DFT results

compound & space group & case & method & volume per atom [Å³/atom] & measured \\
\hline
Cu5 Ga12 Gd2 & #139 & - & r2SCAN+rVV10 & 16.7 & - \\
GdRh2S & P4mm & - & r2SCAN meta-GGA & 17.9 & - \\
SrGdCrO4 & C2/m & - & r2SCAN+U & 12.8 & - \\
perovskite CsCaH3 & - & - & r2SCAN meta-GGA & 19.5 & - \\
Br1 H1 K2 O1 & #11 & - & r2SCAN meta-GGA & 22.9 & - \\
Co1 Mn1 Nb1 & #63 & - & r2SCAN meta-GGA & 13.5 & - \\
RhAsSe3 & R-3 & - & rev-vdW-DF2 & 22.7 & - \\
Ba1 Bi1 F6 & #2 & - & r2SCAN+rVV10 & 14.6 & - \\
Ta5Ge3 & I4/mcm & - & r2SCAN meta-GGA & 16.5 & - \\
Lu2NbO5(OH) & P2 & no spin & r2SCAN meta-GGA & 11.2 & - \\
As6 Fe7 O24 & #2 & - & r2SCAN+U & 12.3 & volume = 12.10 Å³/atom (293 K, diffraction) \\
RaSrCrTaO6 & F-43m & - & r2SCAN meta-GGA & 13.0 & - \\
Cl1 Li1 O4 & #121 & - & HSEsol & 12.2 & Cl1 Li1 O4 (Pnma): volume = 11.91 Å³/atom (173 K, diffraction) \\
Cu1 Rb1 S6 Y2 & #12 & - & r2SCAN+rVV10 & 23.0 & - \\
Y2IrHg & Fm-3m & - & DFT (PBE) & 22.7 & - \\
Mn1 O5 Zn4 & #156 & - & r2SCAN+U & 12.1 & - \\